| Crystal | Space group | Case | Method | Result | observed |
|---|---|---|---|---|---|
| Ag2PbGeSe4 | Ama2, orthorhombic | using the Ag2PbGeS4 cell parameters | r²SCAN | average nearest-neighbor distance ⟨d_NN⟩ 2.488 Å; average distance from the Se site to its first coordination shell 2.528 Å | - |
| Co2AuCu3Sn6 | P312, trigonal | +3.6% strain applied along the [11-20] axis | MACE-MPA-0 (machine-learned potential) | cell volume per atom 19.4 Å³/atom | - |
| LiBiO3 | R-3c, rhombohedral | at a pressure of 8 GPa | PBEsol | relative volume change -5.846 % | - |
| ordered K0.5Na0.5ZnF3 | Fm-3m, cubic | +3% strain applied along the [001] axis | LDA | electron band mass 0.44 m₀ | - |
| ordered Ge0.25Si0.75 | Pm, monoclinic | - | PW91 | calculated direct band gap 0.672 eV | - |
| murashkoite (FeP) | - | - | PBE | largest local spin magnetic moment μ_spin 0.628 μ_B | ordered moment 0.41 μB (MnP type, for Fe, double helix) |
| CrTaNb4N6 | P3m1, trigonal | - | PBEsol | D(E) averaged from about 0.4 eV below to about 0.4 eV above E_F 0.294 states/eV per atom; spin polarization near the Fermi level 27.89 %; largest local spin magnetic moment μ_spin 0.541 μ_B | - |
| Mo3SSe3Te2 | - | two-dimensional (2D) nanosheet | HSE06@PBE | calculated E_gap 1.94 eV | - |
| Hg4GeS6 | Cc, monoclinic | biaxially strained by -0.75% in the (001) plane | PBE | cell volume per atom 25.1 Å³/atom | - |
| Ru7Co | P4/mmm, tetragonal | +0.8% strain applied along the [001] axis | r²SCAN | D(E) averaged from about 0.2 eV below to about 0.2 eV above E_F 1.094 states/eV per atom; strain energy 0.959 meV/atom; uniaxial stress (tension positive) 2.933 GPa | - |
| MnP-type NiSi | Pnma | - | PBE | a 5.195 Å; unit cell dimension b 3.354 Å; cell length c 5.628 Å; density ρ 5.878 g/cc; average nearest-neighbor distance ⟨d_NN⟩ 2.289 Å; shortest Si–neighbor distance in the first coordination shell 2.289 Å | a = 5.186, b = 3.331 Å (orthorhombic Pnma, Pnma setting, powder XRD, on the paper's own axes), density 5.86 g/cm³ (B31 (MnP type)) |
| monoclinic HfO2 | P2_1/c, monoclinic | - | PET-OMat-S (machine-learned potential) | K_0 209 GPa | bulk modulus 195 GPa (X-ray diffraction under pressure) |